Simulation summary

## ordered Sn₀.₅Ge₂.₅N₄ (R3̄m)
PET-OMat-S (machine-learned potential) results
volume: 10.8 Å³ per atom

## zinc metasilicate (ZnSiO₃) (Cm), +2% isotropic strain within the (001) plane
rigid-ion Morse (force field) results
volume: 10.3 Å³ per atom
measured: unstrained ZnSiO3 (C2/c): volume 11.05 Å³/atom (diffraction)